Formula & Symmetry & System & Theory & Remark & Result & experiment \\
\hline
C7 Si4 Ti3 & R3m, rhombohedral & - & SevenNet-0 (machine-learned potential) & - & mean atomic volume 11.5 Å³ per atom & - \\
Mo2 S4 V1 & C2/m, monoclinic & - & DFT-PBEsol & - & mean atomic volume 15.3 Å³ per atom & volume = 16.03 Å³/atom (diffraction) \\
Co1 Fe6 Pt1 & P$\bar{6}$m2, hexagonal & - & HSEsol & not the ground state & calculated VBM–CBM gap 0.00 eV & - \\
Au1 Cs4 H3 & Fmmm, orthorhombic & Fmm2 site ordering & PET-OMat-S (machine-learned potential) & - & polycrystalline shear wave velocity 1.145 km/s; Debye temperature from elastic constants 111.8 K & - \\
Mo2 Se8 V1 W1 & P3m1, trigonal & - & r2SCAN+D3(BJ) & - & bulk modulus B$_{0}$ 50 GPa & - \\
Ag1 Cu2 Sc2 & I4/mmm, tetragonal & - & DFT-PBEsol & without LO-TO splitting & highest Γ-point phonon frequency 233 cm⁻¹ & - \\
Bi4 In1 Se7 & P$\bar{3}$m1, trigonal & biaxially strained by -1% in the (0001) plane & r2SCAN+D3(BJ) & - & perpendicular strain ε$_{⊥}$ along the (0001) normal 1.192 % & - \\
Au1 Cs2 H5 & I4mm, tetragonal & -3% biaxial strain in (001), no Poisson relaxation & optB88-vdW & - & conduction-band effective mass 0.64 mₑ & - \\